Within HSE06, Ba2CuO2I (No. 166) is found to have a computed VBM–CBM gap of 3.77 eV. Within r2SCAN, RaAuSF (No. 129) is found to have a lowest zone-center optical phonon frequency (negative if imaginary) of -116.6 1/cm. Within HSE06, CrRh4CuGa2 (No. 123) (at 2.5 GPa) is found to have a computed VBM–CBM gap of 0.00 eV. MgPd5 (No. 65) ((001) in-plane biaxial strain of +2.4%, no out-of-plane cell relaxation) was studied in HSE06, where its density of states within about 0.2 eV of the Fermi energy equals 0.629 states/eV per atom, its E_strained − E_unstrained equals 15.58 meV/atom and its mean in-plane stress (negative in compression) equals 6.386 GPa. Within r2SCAN+D4, MgPO3 (No. 148) (remark: without LO-TO splitting) is found to have a highest optical phonon frequency at Γ of 761 1/cm. CsPbI3 (Cmcm) was studied in HSE06, where its volume equals 47.7 Å³/atom. In the lab, CsPbI3 (Pnma) shows a volume of 47.46 Å³/atom (295 K, diffraction). Ta2NbAsP2 (No. 38) was studied in r2SCAN (remark: without LO-TO splitting), where its highest optical phonon frequency at Γ equals 376 1/cm. Sn2GeSi5 (No. 111) was studied in PET-MAD-S 1.6 (machine-learned potential) (remark: without LO-TO splitting), where its highest optical phonon frequency at Γ equals 438 1/cm. CuSiS3 (No. 51) was studied in r2SCAN+SOC, where its density of states within about 0.4 eV of the Fermi energy equals 0.363 states/eV per atom. Within HSE06, scheelite-type BaWO4 (I41/a) (at 4.5 GPa) is found to have a computed minimum direct band gap of 6.397 eV. ZnAsS3 (No. 12) ((001) biaxial strain, ε = +1.5%) was studied in HSE06+D3, where its cell length a equals 6.164 Å, its unit cell dimension b equals 10.68 Å, its unit-cell parameter c equals 6.882 Å, its crystallographic density D_x equals 3.640 g cm⁻³, its average nearest-neighbour interatomic distance equals 2.241 Å and its minimum first-shell distance around Zn equals 2.579 Å. Within PBEsol, KNaAu2S2 (No. 38) is found to have a B_0 of 15 GPa. HfSiC2 (No. 26) was studied in HSE06, where its computed minimum direct band gap equals 1.214 eV. tetradymite-type Sb2SeTe2 was studied in rVV10, where its cell length a equals 4.296 Å, its unit-cell parameter c equals 30.24 Å, its crystallographic density D_x equals 5.955 g cm⁻³ and its average nearest-neighbour interatomic distance equals 3.047 Å. As measured, it has a = 4.188, c = 29.937 Å (tetradymite type). Rb2VCl3F (No. 71) (uniaxial strain ∥ [001]: +2.4%) was studied in HSE06 (remark: not the ground state), where its cell length a equals 4.215 Å, its unit cell dimension b equals 5.091 Å, its unit-cell parameter c equals 17.10 Å, its crystallographic density D_x equals 3.143 g cm⁻³, its average nearest-neighbour interatomic distance equals 2.626 Å and its minimum first-shell distance around F equals 2.107 Å. Within LDA, Cu2AlGaSe2Te2 (No. 5) is found to have a harmonic mean of the directional hole effective masses of 0.166 m_0, a G_Hill of 29.86 GPa, a Young's modulus (Voigt–Reuss–Hill average) of 78.06 GPa, a highest Γ-point phonon frequency of the simulation cell of 331.5 1/cm, a ν_VRH of 0.307 and an aggregate compressional wave velocity V_P of 4.379 km/s.